{"compound": "GaHfRh", "space_group": "#189", "method": "DFT-r2SCAN", "shear modulus [GPa]": 42, "Young's modulus [GPa]": 117}
{"compound": "ordered In0.5Al0.5P", "space_group": "#115", "method": "DFT-r2SCAN", "shear modulus [GPa]": 42, "Young's modulus [GPa]": 107}
{"compound": "As16Be7NaSn8", "space_group": "#82", "method": "DFT-r2SCAN", "shear modulus [GPa]": 33, "Young's modulus [GPa]": 84}
{"compound": "3R-AlCuO2", "method": "DFT-r2SCAN", "shear modulus [GPa]": 89, "Young's modulus [GPa]": 230}
{"compound": "TiTa3", "space_group": "Cmmm", "method": "DFT-r2SCAN", "shear modulus [GPa]": 45, "Young's modulus [GPa]": 125}
{"compound": "O7Ti6", "space_group": "#12", "method": "DFT-r2SCAN", "shear modulus [GPa]": 97, "Young's modulus [GPa]": 252}
{"compound": "NNi2Zr4", "space_group": "#227", "method": "DFT-PBEsol", "shear modulus [GPa]": 69, "Young's modulus [GPa]": 182}
{"compound": "La2Ni5B4", "space_group": "C2/m", "method": "DFT-r2SCAN", "shear modulus [GPa]": 69, "Young's modulus [GPa]": 180}
{"compound": "NbO8Sr6", "space_group": "#225", "method": "DFT-r2SCAN", "shear modulus [GPa]": 57, "Young's modulus [GPa]": 142}
{"compound": "GaMn3V2", "space_group": "#164", "method": "DFT-r2SCAN", "shear modulus [GPa]": 77, "Young's modulus [GPa]": 179}
{"compound": "CuInMg2S4", "space_group": "#31", "method": "r2SCAN+rVV10", "shear modulus [GPa]": 22, "Young's modulus [GPa]": 60}
{"compound": "Cu3TbTe3", "space_group": "#148", "method": "r2SCAN+rVV10", "shear modulus [GPa]": 13, "Young's modulus [GPa]": 35}
{"compound": "Ca8Co7La8Nb8NiO48", "space_group": "#1", "method": "r2SCAN+U", "shear modulus [GPa]": 68, "Young's modulus [GPa]": 179}
{"compound": "B2CaRh2", "space_group": "#70", "method": "DFT-r2SCAN", "shear modulus [GPa]": 58, "Young's modulus [GPa]": 155}
{"compound": "Al8Be7N24NiSi8", "space_group": "#1", "method": "DFT-r2SCAN", "shear modulus [GPa]": 135, "Young's modulus [GPa]": 336}
{"compound": "La2Te5", "space_group": "#63", "method": "r2SCAN+rVV10", "shear modulus [GPa]": 26, "Young's modulus [GPa]": 65}
{"compound": "CuAu4", "space_group": "R-3m", "method": "DFT-r2SCAN", "shear modulus [GPa]": 22, "Young's modulus [GPa]": 62}
{"compound": "Li2Nb4O11", "space_group": "#15", "method": "DFT-r2SCAN", "shear modulus [GPa]": 52, "Young's modulus [GPa]": 141}
{"compound": "NiRe3", "space_group": "#194", "method": "DFT-r2SCAN", "shear modulus [GPa]": 189, "Young's modulus [GPa]": 483}
{"compound": "Li7W5O16", "space_group": "P-1", "method": "r2SCAN+U", "shear modulus [GPa]": 46, "Young's modulus [GPa]": 117}
{"compound": "Pr4RuAg", "space_group": "F-43m", "method": "r2SCAN+rVV10", "shear modulus [GPa]": 16, "Young's modulus [GPa]": 43}
{"compound": "BiInTe", "space_group": "#62", "method": "r2SCAN+rVV10", "shear modulus [GPa]": 11, "Young's modulus [GPa]": 27}
{"compound": "Os", "space_group": "Fm-3m", "method": "DFT-r2SCAN", "shear modulus [GPa]": 254, "Young's modulus [GPa]": 634, "experiment": "Os (P63/mmc): shear modulus 275.2 GPa (single crystal, Hill average of measured single-crystal constants), Young's modulus 675.2 GPa (single crystal, Hill average of measured single-crystal constants)"}
{"compound": "HfTi5C5", "space_group": "C2/m", "method": "DFT-PBEsol", "shear modulus [GPa]": 162, "Young's modulus [GPa]": 393}